Computed values

CaTiN$_2$O$_8$ (P$\bar{3}$, no. 147)
functional: DFT-PBEsol
total (electronic + ionic) dielectric constant: 37.7

Na$_5$NpO$_6$ (C2/m, no. 12), biaxially strained by +0.75% in the (100) plane
functional: DFT (r2SCAN)
volume per atom: 13.0 A^3/atom
measured: unstrained Na5NpO6 (C2/m): volume 13.07 Å³/atom (298 K, diffraction)

LaPdAl (Pnma, no. 62)
functional: hybrid DFT (HSE06)
computed band gap E$_g$: 0.00 eV

TiSiC$_2$ (P6$_3$mc, no. 186)
functional: PET-OMat-S (machine-learned potential)
volume per atom: 11.9 A^3/atom

3C-aluminum nitride
functional: LAK
volume per atom: 10.5 A^3/atom
measured: AlN (P63mc): volume 10.43 Å³/atom (diffraction)

PbHg4S5 (I-4m2)
functional: DFT (r2SCAN)
computed minimum vertical band gap: 0.430 eV

Nb$_5$C$_4$N (R$\bar{3}$m, no. 166), external pressure of 5 GPa
functional: hybrid DFT (HSE06)
computed band gap E$_g$: 0.00 eV

Ruddlesden-Popper strontium orthotitanate, under biaxial strain of +1.5% in the (001) plane, other dimensions fixed
functional: DFT (LDA)
remark: doubtful
average electron effective mass: 0.61 m0

Sr$_2$Zr$_2$N$_5$ (P4/mmm, no. 123)
functional: DFT (LDA)
elastic stiffness c33: 157.1 GPa
elastic stiffness c44: 52.24 GPa
VRH Poisson's ratio: 0.365
polycrystalline longitudinal sound velocity: 5.931 km s⁻¹
v$_t$ (polycrystal): 2.739 km s⁻¹
elastic Debye temperature θ$_D$: 367.0 K

C6Cl4O2 (P21/c)
functional: rev-vdW-DF2
computed band gap E$_g$: 1.47 eV

MnCo5Ga6 (Cmmm)
functional: optPBE-vdW
net spin moment: 0.05 Bohr magnetons per atom

MgP$_2$ (Cmce, no. 64)
functional: DFT-PBEsol
volume per atom: 18.4 A^3/atom